Simulation summary

r2SCAN gives NaMn2As2 [P4mm] a heat of formation of -0.46 eV per atom.
r2SCAN+rVV10 predicts that Mn3CrWN5 [P21] has a mass density of 6.42 g cm⁻³, an E_compound − E_competing phases of 143 meV per atom, a cohesive energy per atom of 5.24 eV per atom and a total density of states (TDOS) at E_F of 0.22 per eV per atom.
r2SCAN predicts that Al3BC [P6_3/mmc] has a mean atomic volume of 12.3 Å^3/atom.
r2SCAN gives KNbO2 [R-3m] a mean atomic volume of 12.7 Å^3/atom.
vdW-DF3-opt2 predicts that PdPtTe3 [R-3m] has a mass density of 9.50 g cm⁻³, an E_compound − E_competing phases of 8 meV per atom and a total density of states (TDOS) at E_F of 0.36 per eV per atom.
r2SCAN+U gives Sr2Ca2Mn3O9 [Imm2] a mass density of 4.73 g cm⁻³ and an E_compound − E_competing phases of 44 meV per atom.
DD-r2SCANH with spin-orbit coupling gives tetragonal perovskite KBiTi2O6 a DD-r2SCANH minimum direct gap minus fundamental gap of 0.40 eV.
r2SCAN gives ThMnSiO [P4/nmm] a mass density of 7.96 g cm⁻³, an E_compound − E_competing phases of 58 meV per atom, a cohesive energy per atom of 6.06 eV per atom and a total density of states (TDOS) at E_F of 0.09 per eV per atom.
r2SCAN+rVV10 gives MgBeZnAs2 [P3m1] a mean atomic volume of 17.8 Å^3/atom.
r2SCAN gives WFeSi [Pnma] (no spin) a shear elastic modulus of 138 GPa and a modulus of elasticity in tension of 358 GPa.
r2SCAN gives dilithium oxalate [P2_1/c] a calculated minimum direct energy gap of 4.00 eV.
PBE predicts that SrGaSn [P63/mmc] has a mass density of 5.26 g cm⁻³, an E_compound − E_competing phases of -13 meV per atom, a cohesive energy per atom of 3.02 eV per atom and a total density of states (TDOS) at E_F of 0.18 per eV per atom.
PBE0 gives tantalum orthoborate [I4_1/amd] a mean atomic volume of 8.8 Å^3/atom. As measured, TaBO4 (I41/amd) has a volume of 8.82 Å³/atom (diffraction).
PBEsol+DMFT at 600 K with a fixed double counting, paramagnetic gives ordered MnGa0.6Al0.4 [P4/mmm] (double counting: fixed, kelvin: 600) a paramagnetic DMFT band gap of 0.0 eV, a largest long-lived local moment of the paramagnet along a single axis from dynamical mean-field theory of 2.9 μB and a largest instantaneous local magnetic moment along one axis from DMFT of 3.21 μB.
r2SCAN+rVV10 predicts that UNbO4Cl2 [P-1] has a maximum atomic magnetic moment μ_max of 0.81 μB, a J_s of 0.00 T and a magnetic energy difference ΔE = E_other − E_FM (lowest-energy other order) of -1 meV per magnetic atom.
r2SCAN predicts that TlAg(NO2)2 [P1] has a magnetic moment per atom of 0.00 μB/atom.
r2SCAN predicts that Be2CoMnO4 [I-4] has a mean atomic volume of 9.1 Å^3/atom.
r2SCAN predicts that lithium monoboride [P6/mmm] has a mass density of 1.29 g cm⁻³, an E_compound − E_competing phases of 129 meV per atom, a cohesive energy per atom of 3.99 eV per atom and a total density of states (TDOS) at E_F of 0.14 per eV per atom.
r2SCAN predicts that quaternary Heusler VFeCoAl [F-43m] has a heat of formation of -0.34 eV per atom.
PBE predicts that Nb5Ni4As4 [I4/m] has a magnetic moment per atom of 0.00 μB/atom.
r2SCAN+rVV10 gives sodium tetrathiotantalate [I-43m] a mass density of 3.52 g cm⁻³, an E_compound − E_competing phases of 32 meV per atom and a cohesive energy per atom of 4.31 eV per atom.
r2SCAN gives Ba2SrTeO6 [R-3] a mass density of 6.12 g cm⁻³ and a cohesive energy per atom of 5.08 eV per atom.
r2SCAN predicts that Ti2NiAl3 [P6_3/mmc] has a maximum atomic magnetic moment μ_max of 0.91 μB, a J_s of 0.33 T, an absolute value of the spin polarization at E_F of 31 % and a magnetic energy difference ΔE = E_other − E_FM (lowest-energy other order) of 24 meV per magnetic atom.
G0W0@r2SCAN gives ScAlCO [P-3m1] (start: r²SCAN) a smallest vertical quasi-particle gap at the G₀W₀ level with an r²SCAN reference of 2.77 eV and a difference between the direct and fundamental band gaps (G0W0 from r2SCAN) of 1.24 eV.